{"compound": "Ta-Co compound TaCo5", "space_group": "C2/m", "method": "r²SCAN", "density ρ [g/cm³]": 11.20, "nearest-neighbor distance averaged over all atoms [Å]": 2.448, "a-axis lattice constant [Å]": 8.039, "lattice parameter b [Å]": 3.617, "c-axis lattice parameter [Å]": 5.103, "interaxial angle β in the conventional cell [°]": 108.1}
{"compound": "TlNiAlF6", "space_group": "P312", "method": "TPSS", "remark": "doubtful: it includes the strain energy of another functional's geometry", "heat of formation [eV per atom]": -2.6}
{"compound": "Ag-Au compound Ag7Au2", "space_group": "I4/mmm", "method": "LDA", "calculated E_g [eV]": 0.0}
{"compound": "beta-Zr", "method": "MS-B86bl", "cell volume per atom [A^3/atom]": 23, "measured": "volume = 23.72 Å³/atom (diffraction)"}
{"compound": "C10H8N2S2", "space_group": "P2_1/c", "system": "at 1 GPa", "method": "HSE06+D3", "a-axis lattice constant [Å]": 8.098, "lattice parameter b [Å]": 6.391, "c-axis lattice parameter [Å]": 9.368, "density ρ [g/cm³]": 1.636, "nearest-neighbor distance averaged over all atoms [Å]": 1.235, "shortest S–X distance (X in the first shell) [Å]": 1.717}
{"compound": "Br3ClGeRb2", "space_group": "Immm", "method": "PBEsol", "directional harmonic mean hole mass ⟨1/m_h*⟩⁻¹ [m₀]": 0.148, "isotropic shear modulus μ (Hill approximation) [GPa]": 8.54, "Young's modulus E in the Hill approximation [GPa]": 22.34, "median of the energy distribution of optical transitions [eV]": 5.027, "Poisson's ratio (Hill)": 0.307}
{"compound": "Ni-Mo compound NiMo8", "space_group": "I4/mmm", "method": "PBEsol", "compression modulus [GPa]": 267}
{"compound": "TaW3S7Te", "space_group": "P3m1", "method": "HSE06+D3(BJ)", "remark": "doubtful: it includes the strain energy of another functional's geometry", "heat of formation [eV per atom]": -0.9}
{"compound": "Ni2In-type FeGeMn", "space_group": "P6_3/mmc", "system": "uniaxial strain ∥ [1-100]: +3%", "method": "LAK", "magnetization M [Bohr magnetons per atom]": 1.8}
{"compound": "Ba3Al2O6 (barium aluminum oxide)", "space_group": "I4/mmm", "method": "r²SCAN", "CBM effective mass [m₀]": 1.04}
{"compound": "Hf-Fe-Co compound HfFe4Co", "space_group": "F-43m", "method": "LDA", "heat of formation [eV per atom]": -0.2}
{"compound": "Gd-Co-In compound GdCoIn5", "space_group": "P4/mmm", "method": "PBEsol", "magnetization M [Bohr magnetons per atom]": 1.0}
{"compound": "Ca-Ag-Ga compound CaAg6Ga2", "space_group": "P4/mmm", "method": "r²SCAN", "remark": "doubtful: the k-mesh, or the interpolation on it, may be too coarse", "N(E) within ~0.2 eV of E_F [states/eV per atom]": 0.277}
{"compound": "AgIn2Sb (silver indium antimonide)", "space_group": "P4/mmm", "method": "MACE-MPA-0 (machine-learned potential)", "heat of formation [eV per atom]": 0.1}
{"compound": "Au-Ag-Ni-In compound Au3Ag4Ni2In3", "space_group": "P3m1", "method": "SevenNet-l3i5 (machine-learned potential)", "cell volume per atom [A^3/atom]": 18}
{"compound": "NbTe", "space_group": "P63/mmc", "system": "+2% biaxial strain in the (11-20) plane", "method": "TPSS", "calculated E_g [eV]": 0.0}